Simulation summary

We ran r²SCAN on NaSi2P3 (space group C2/c) and found that its theoretical density is 2.30 g/cm^3, its energy above the convex hull of competing phases is -47 meV per atom and its crystal binding energy relative to isolated atoms is 3.80 eV/atom. We ran r2SCAN+rVV10 on LiGdSe2 (space group R-3m) and found that its theoretical density is 5.74 g/cm^3 and its crystal binding energy relative to isolated atoms is 4.75 eV/atom. We ran r²SCAN on tetragonal Ni2Gd3B2N3 (space group #139) and found that its G-modulus is 108 GPa and its Young's modulus E is 271 GPa. When inverse spinel Ga2NiO4 (space group #74) is calculated with r²SCAN, the net spin moment is 0.00 Bohr magnetons per atom. We ran r2SCAN+U on orthorhombic LaGaO3 (space group Pnma) and found that its net spin moment is 0.00 Bohr magnetons per atom. We ran r2SCAN+rVV10 on LiPtBi (space group P63/mmc) (remark: with spin-orbit coupling) and found that its energy above the convex hull of competing phases is 80 meV per atom. When Na3Nb4O8 (space group P-6m2) is calculated with r²SCAN, the G-modulus is 54 GPa and the Young's modulus E is 137 GPa. When rhombohedral Hf2Bi2Rb4O9 (space group #166) is calculated with r²SCAN, the theoretical density is 6.83 g/cm^3 and the crystal binding energy relative to isolated atoms is 4.99 eV/atom. When alpha-Cr2SrO4 is calculated with r2SCAN+U, the bulk modulus is 134 GPa. When monoclinic RuCo47Si23B (space group #6) is calculated with r²SCAN, the maximum atomic magnetic moment μ_max is 1.58 μB, the magnetization is 0.59 T, the abs(P(E_F)) is 22 % and the min(E_non-FM) − E_FM is 8 meV per magnetic atom. When tetragonal Ga2ZnTi (space group #131) is calculated with r²SCAN, the net spin moment is 0.00 Bohr magnetons per atom. We ran r2SCAN+rVV10 on red lead (Pb3O4) and found that its theoretical density is 8.88 g/cm^3, its energy above the convex hull of competing phases is -12 meV per atom and its crystal binding energy relative to isolated atoms is 4.16 eV/atom. In the lab, Pb3O4 (P42/mbc) shows a density of 9100 kg/m³ (minium) and a cohesive energy of 3.3927 eV per atom (tetragonal, 0 K). When Rb2Sn2O3 (space group R-3m) is calculated with r²SCAN, the V/N is 23.4 Å³ per atom. Experiment gives Rb2Sn2O3 (R-3m) a volume of 23.07 Å³/atom (diffraction). We ran r2SCAN+rVV10 on monoclinic Nb5Cr3Se20 (space group #6) and found that its V/N is 22.0 Å³ per atom. We ran HSE06 on cubic Rb3TeF (space group #221) and found that its calculated minimum vertical gap between the valence and conduction bands is 3.15 eV. We ran r2SCAN+rVV10 on wurtzite MnSe and found that its weighted surface energy of the Wulff shape is 0.62 J m⁻², its Wulff area fraction of the main facet family is 44 %, its Wulff shape flatness is 1 and its formation energy ΔE_f for a 5 nm crystallite is -0.779 eV/atom. We ran r²SCAN on monoclinic Nb6Ti5CdO26 (space group #10) and found that its formation energy is -2.94 eV/atom. When monoclinic Ge5As4 (space group #12) is calculated with HSE06, the calculated minimum vertical gap between the valence and conduction bands is 1.97 eV and the calculated energy gap including spin-orbit interaction is 1.89 eV. When Pd2CuAg (space group P4/mmm) is calculated with r2SCAN+rVV10, the formation energy is -0.08 eV/atom. When the (023) surface of Y4BiS2 (space group Cmcm) is calculated with r2SCAN+rVV10, the surface energy σ is 1.06 J m⁻². When cubic InNbRu2 (space group #225) is calculated with r²SCAN, the net spin moment is 0.00 Bohr magnetons per atom. When YScO3 (space group Pnma) is calculated with HSE06, the net spin moment is 0.00 Bohr magnetons per atom. We ran r²SCAN on the (100) surface of OsBeSi (space group Fdd2) and found that its surface energy σ is 2.50 J m⁻². We ran r2SCAN+rVV10 on triclinic GaInZn2Sb2Te2 (space group #1) and found that its bulk modulus is 49 GPa.